When CuAu-ordered Ga₂PAs is calculated with MACE-MPA-0 (machine-learned potential), the V/N is 22 Å³ per atom.
When tetragonal Ba₂HfRuO₆ (P4/mmm) is calculated with SevenNet-0 (machine-learned potential) (remark: not the ground state), the V/N is 14 Å³ per atom.
We ran DFT (r2SCAN) on Hf2N2S (P63/mmc) and found that its V/N is 14 Å³ per atom.
When tetragonal HfZrSi₂O₈ (I4̄m2) is calculated with DFT (PBE), the V/N is 11 Å³ per atom.
We ran DFT-LDA on cubic zirconium dioxide (Fm3̄m) and found that its V/N is 10 Å³ per atom. In the lab, it shows a volume of 10.99 Å³/atom (diffraction).
When orthorhombic LiLaMgP₂ (Pmmm) is calculated with SevenNet-0 (machine-learned potential) (remark: doubtful: it relaxed to a cell whose proportions differ from the given one's by over 8%), the V/N is 20 Å³ per atom.
When SmLaCrGa6 (F-43m) is calculated with DFT (PBE), the V/N is 20 Å³ per atom.
When monoclinic MnCoNi₂ (C2/m) is calculated with DFT-LDA, the V/N is 10 Å³ per atom.
We ran PET-OMAD-S+D3(BJ) (machine-learned potential) on orthorhombic LuAlHfO₅ (Amm2) (6 GPa) and found that its V/N is 12 Å³ per atom.
We ran PBE+D3(BJ) on rhombohedral BiSb₃Se₆ (R3m) and found that its V/N is 27 Å³ per atom.
We ran DFT (PBEsol) on NiPt (Pm-3m) and found that its V/N is 13 Å³ per atom.
We ran DFT (r2SCAN) on orthorhombic Mg₂CdWSe₆ (Imm2) and found that its V/N is 31 Å³ per atom.
We ran CHGNet 0.3.0 (machine-learned potential) on Cd2InSbO2 (I4/mmm) (remark: doubtful: it relaxed to a cell whose proportions differ from the given one's by over 8%) and found that its V/N is 21 Å³ per atom.
When rhombohedral MgCd₂Zn₂S₅ (R3m) is calculated with PET-OMat-S (machine-learned potential), the V/N is 23 Å³ per atom.
When trigonal Cd₃Hg₃S₅Se (P3m1) (-2% biaxial strain parallel to (0001)) is calculated with DFT (PBEsol), the V/N is 25 Å³ per atom.
When tetragonal LiCdPO₄ (I4̄) (-1.6% biaxial strain parallel to (110)) is calculated with MACE-MPA-0 (machine-learned potential), the V/N is 14 Å³ per atom. When unstrained LiCdPO4 (Pna21) is measured, the volume is 11.54 Å³/atom (diffraction).
We ran EAM (force field) on cubic Mg₂AuAg (Fm3̄m) and found that its V/N is 19 Å³ per atom.
When Ge3Sn (P-4m2) is calculated with DFT (PBE), the V/N is 27 Å³ per atom.
We ran PET-OMAD-S+D3(BJ) (machine-learned potential) on tetragonal Zn₅S₂Se₂Te (I4̄m2) and found that its V/N is 21 Å³ per atom.
When ZrTiN2 (C2/m) (R-3m order) is calculated with DFT-LDA, the V/N is 10 Å³ per atom.
When tetragonal Ca₂CdSnCl₈ (P4mm) (3 GPa) is calculated with SevenNet-0+D3(BJ) (machine-learned potential), the V/N is 25 Å³ per atom.
When orthorhombic Ba₂SnTiO₆ (Amm2) is calculated with DFT (PBEsol), the V/N is 14 Å³ per atom.
When hexagonal LiHgC₁₂ (P6/mmm) is calculated with MACE-MPA-0 (machine-learned potential) (remark: doubtful: it relaxed to a cell whose proportions differ from the given one's by over 8%), the V/N is 12 Å³ per atom.
When TaVSe5 (Cmmm) is calculated with DFT (r2SCAN), the V/N is 37 Å³ per atom.